Computed values

Y2CrN (space group R-3m), +1.5% biaxial strain in the (0001) plane
functional: DFT-HSE06
magnetic moment: 0.82 μ_B/atom

Fe3Cd2Si (space group R-3m), +2.4% (0001) biaxial strain
functional: r2SCAN+SOC
magnetic moment: 1.26 μ_B/atom

CrCl3 (space group R-3c)
functional: LDA+U+SOC
magnetic moment: 0.00 μ_B/atom
experiment: CrCl3 (rhombohedral low-temperature phase, R-3): saturation moment per atom = 0.75 μB (in a saturating field, 2 K, magnetization)

MoZr2TiN4 (space group P3m1)
functional: MS-B86bl
magnetic moment: 0.17 μ_B/atom

Mn4SSeTe2 (space group R3m), with the lattice vectors of Zn4SSeTe2
functional: DFT-r2SCAN
magnetic moment: 2.48 μ_B/atom

Ni4Fe (space group Immm), -1.5% (100) biaxial strain
functional: AM05
magnetic moment: 1.01 μ_B/atom
experiment: unstrained Fe0.2Ni0.8 (alloy, Fm-3m): saturation moment per atom = 1.04 μB

Ni5MnP (space group P4/mmm)
functional: DFT-HSE06
magnetic moment: 0.89 μ_B/atom

Co3Ge (space group I4/mmm)
functional: N12
magnetic moment: 0.63 μ_B/atom

SnCoMn2 (space group F-43m), +1% (111) biaxial strain
functional: MS-PBEl
remark: doubtful: the run may have ended in a false, metastable or unconverged electronic or spin state
magnetic moment: 2.21 μ_B/atom
experiment: unstrained SnCoMn2 (F-43m): saturation moment per atom = 0.745 μB (polycrystal, 5 K, SQUID)

Sc2ZrTiIn2 (space group P-3m1)
functional: LDA (VWN)
magnetic moment: 0.34 μ_B/atom

MoRhNi (space group P63/mmc)
functional: TASK
magnetic moment: 0.36 μ_B/atom

Fe2Ga2S5 (space group P-3m1), -1.2% uniaxial strain along [11-20]
functional: rMS-RPBEl
remark: not the ground state
magnetic moment: 0.87 μ_B/atom

InMoOCl4 (space group C2)
functional: DFT-HSE06
magnetic moment: 0.14 μ_B/atom

VAuAl (space group Cmcm)
functional: DFT-r2SCAN
magnetic moment: 0.86 μ_B/atom

V4Se5S3 (space group Cm)
functional: rVV10
magnetic moment: 0.24 μ_B/atom

VO3 (space group P6_322)
functional: MN15-L
magnetic moment: 0.25 μ_B/atom

MnSnBa2O6 (space group Fm-3m)
functional: PBEsol+U
remark: not the ground state
magnetic moment: 0.30 μ_B/atom

L21 SnCo2Mn, +3% (001) biaxial strain
functional: DFT-r2SCAN
magnetic moment: 1.32 μ_B/atom
experiment: unstrained SnCo2Mn (Fm-3m): saturation moment per atom = 1.27 μB

Mn4TiHf (space group F-43m)
functional: mBEEF
remark: doubtful
magnetic moment: 0.59 μ_B/atom

Cs2IrClBr5 (space group I4mm)
functional: HSE12s
magnetic moment: 0.11 μ_B/atom

NiAg (space group R-3m)
functional: DFT-r2SCAN
remark: doubtful
magnetic moment: 0.32 μ_B/atom

Ni4Mn (space group I4/m)
functional: DFT (LDA)
magnetic moment: 0.99 μ_B/atom
experiment: Ni0.8Mn0.2 (alloy): saturation moment per atom = 0.43 μB (96 K, at elevated temperature, not extrapolated to 0 K, magnetization)

quaternary Heusler MnCoNiSn (space group F-43m), -0.5% biaxial strain in the (001) plane
functional: AM05
magnetic moment: 1.18 μ_B/atom
experiment: unstrained MnCoNiSn (F-43m): saturation moment per atom = 1.2 μB (5 K, magnetisation isotherm to 50 kOe)

ZnCoRuHf (space group F-43m), with the lattice vectors of HfRuCoAl
functional: DFT (LDA)
magnetic moment: 0.00 μ_B/atom